Formula  Space group  Case  measured  Theory  Result
rhombohedral Ba2NH  R-3m, #166  -  -  PBEsol  modulus of rigidity (Hill average) 21.35 GPa; aggregate Young's modulus Y (VRH) 53.67 GPa; C11 75.16 GPa; C12 24.71 GPa; C13 20.14 GPa
orthorhombic InSc2YN4  Cmmm, #65  -  -  r²SCAN  me* 0.34 m_0
Zn2STe  R3m  -1% uniaxial strain along [0001]  -  PBEsol  reciprocal of the direction-averaged inverse hole effective mass 0.195 m_0; modulus of rigidity (Hill average) 27.38 GPa; aggregate Young's modulus Y (VRH) 71.59 GPa; C11 103.3 GPa; C12 40.65 GPa
cubic Li8Se3O  Pm-3m, #221  -  -  PBE+D3(BJ)  me* 0.46 m_0
K2MgF4  I4/mmm  -  -  PBEsol  lowest ω_opt(Γ) (< 0 if imaginary) 111.7 cm⁻¹; isotropic average of the lattice thermal conductivity tensor at 300 K 3.207 W m-1 K-1; lattice thermal conductivity perpendicular to the c axis at 300 K 3.811 W m-1 K-1; κL,c(300 K) 2.001 W m-1 K-1; mean phonon thermal conductivity κph at 300 K, excluding phonon-isotope scattering 3.228 W m-1 K-1
tetragonal Al2TiTa  P4/mmm, #123  superlattice, 1/1 stacking  -  PET-OMat-S (machine-learned potential)  E_f -0.32 eV atom⁻¹
MgZn3Se4  I-42m  -  -  PBEsol  crystallographic density Dx 4.774 g/cm3; avg. NN distance rNN 2.459 angstrom; a 5.717 angstrom; c lattice constant 11.41 angstrom; average of the 4 shortest interatomic distances from the Se site 2.475 angstrom
tetragonal ordered AlP0.5As0.5  P-4m2, #115  -  -  HSE06@PBE  calculated energy band gap 2.13 eV
wurtzite ZnO  P63mc  -  C13 105.1 GPa (single crystal), C33 210.9 GPa (single crystal, 300 K), C44 44.3 GPa (wurtzite), Poisson's ratio 0.345 (isotropic average of measured elastic constants), longitudinal speed of sound 6400 m/s (hexagonal, point group 6mm, single crystal, extensional mode), transverse speed of sound 2.73 km/s (303 K)  PBEsol  C13 111.9 GPa; C33 216.3 GPa; C44 35.27 GPa; isotropic Poisson ratio (VRH) 0.377; polycrystalline longitudinal elastic wave velocity vl 5.903 km/s; transverse wave speed cT in a polycrystalline solid 2.624 km/s
tetragonal VWGe2Si2  P4/mmm, #123  -  -  PBEsol  lowest ω_opt(Γ) (< 0 if imaginary) 139.3 cm⁻¹; ab-plane electron-phonon resistivity at 300 K 14.92 μΩ cm; c-axis electron-phonon resistivity at 300 K 46.26 μΩ cm; λ 0.174; mean free path le of conduction electrons at 300 K 11.46 nm
trigonal VMoC  P3m1, #156  -  -  PET-OMat-S (machine-learned potential)  lowest ω_opt(Γ) (< 0 if imaginary) 199.2 cm⁻¹
tetragonal InZrN2  P4/mmm, #123  superlattice, 1/1 stacking  -  PBEsol  E_f -0.70 eV atom⁻¹
rock salt BaS  Fm-3m, #225  -  -  PBE+D3  reciprocal of the direction-averaged inverse hole effective mass 0.555 m_0
tetragonal CaGe2  I4/mmm, #139  -  -  SevenNet-l3i5 (machine-learned potential)  volume per atom 24.1 Å³/atom
HfNbC2  I41/amd  -  -  PBEsol  DOS within ~0.2 eV of EF 0.271 states/eV per atom; modulus of rigidity (Hill average) 210.1 GPa; aggregate Young's modulus Y (VRH) 506.3 GPa; C11 642.2 GPa; C12 106.3 GPa; C13 112.0 GPa
cristobalite-type BPO4  I-4  +3% biaxial strain in the (100) plane  -  PBE  calculated energy band gap 7.03 eV
β-Sn  I41/amd, #141  P = 2 GPa  -  MACE-MPA-0 (machine-learned potential)  lowest ω_opt(Γ) (< 0 if imaginary) 49.93 cm⁻¹
rock salt MgS  -  -  -  PBEsol+D3(BJ)  Debye temperature (elastic) 604.1 K
tetragonal ZnPbSe2  P-4m2, #115  -  -  r²SCAN  E_f -0.55 eV atom⁻¹
cubic CsBr  Pm-3m, #221  cell parameters taken from CsCl  unstrained CsBr (CsCl type, Pm-3m): band gap 7.3 eV (mostly low-temperature values)  HSE06@PBE  calculated direct band gap 5.728 eV
tetragonal AlRhRuNb  P4mm, #99  -  -  r²SCAN+SOC  calculated energy band gap 0.00 eV
GaAlP2  P-4m2  -  -  PBEsol  bulk modulus B 86 GPa
rhombohedral BiTlS2  R-3m, #166  P = 4 GPa  -  PBEsol  volumetric strain -6.946 %
B2NP  P-4m2  -0.5% biaxial strain in the (001) plane  -  PET-MAD-S 1.6+D3(BJ) (machine-learned potential)  E_strain 0.634 meV per atom; avg. in-plane stress (+ = tension) -2.391 GPa